Simulation summary

According to hybrid DFT (HSE06), orthorhombic RbAuS in Cmcm, orthorhombic has a calculated minimum direct energy gap of 3.15 eV.
At the DFT (r2SCAN) level, tetragonal Ti4O5 in I4/m, tetragonal shows a net magnetic moment μ of 0.00 Bohr magnetons per atom.
At the r2SCAN+rVV10 level, white tin (elemental tin) shows a cell volume per atom of 27.1 Å3/atom. When Sn (I41/amd) is measured, the volume is 27.05 Å³/atom (diffraction).
At the linear response in r2SCAN level, LaRhGa4Ge2 in P4/mmm shows an electron-phonon coupling strength of 0.69.
At the r2SCAN+U level, tetragonal K2CoV2O7 in P-421m, tetragonal shows a ΔH_f of -2.26 eV per atom.
At the r2SCAN+U level, trigonal CdCrIO6 in P312, trigonal shows a net magnetic moment μ of 0.00 Bohr magnetons per atom.
According to r2SCAN+rVV10, from the Fermi surface, orthorhombic Zr3GeSi in Cmmm, orthorhombic has an average plasma frequency ω_p of 3.43 eV.
According to G0W0@r2SCAN, tetragonal Sr4Hg3Tl in I4/mmm, tetragonal has a G0W0 electron lifetime at 2 eV of 5.7 fs, a G0W0 electron inelastic mean free path at 2 eV of 2.9 nm, a G0W0 electron inelastic mean free path at 5 eV of 0.7 nm, a G0W0 quasiparticle lifetime of holes 2 eV below the Fermi level of 1.6 fs and a hole λ_inel (2 eV, G₀W₀) of 1.0 nm.
According to hybrid DFT (HSE06), rhombohedral BiSb3Te6 in R3m, rhombohedral has an assured HSE06 electron DOS effective mass of 0.42 m0, a minimum vertical separation between the two lowest conduction bands near the CBM (HSE06, up to 5 eV) of 0.01 eV and an in-plane averaged m_e* (HSE06) of 0.12 m0.
According to DFT (r2SCAN), hexagonal Ca2Au7Al3 in P-6m2, hexagonal has a ΔH_f of -0.52 eV per atom.
According to r2SCAN+rVV10, tetragonal ZrPd2 in I4/mmm, tetragonal has a cell volume per atom of 17.0 Å3/atom.
At the DFT (r2SCAN) level, K2Ag5In4 in Fmmm shows a D_calc of 6.36 g/cm3, a formation energy ΔE_cp relative to the most competing phases of 47 meV atom⁻¹, an E_coh per atom of 2.43 eV per atom and a total DOS at the Fermi energy of 0.36 per eV per atom.
At the r2SCAN, from the optical spectrum level, Ni7PtSi8 in P-1 shows an intraband plasma frequency of 4.49 eV.
According to r2SCAN+U, triclinic Na5Fe3Sb2O10 in P1, triclinic has a cell volume per atom of 11.8 Å3/atom.
According to DFT (r2SCAN), Cu4GeS4 in P21/c has a G-modulus of 27 GPa and a Young modulus of 72 GPa.
At the r2SCAN+rVV10 level, the hexagonal antiperovskite Ba3SbN (10-10) surface shows an ionization potential (IP) of 3.26 eV.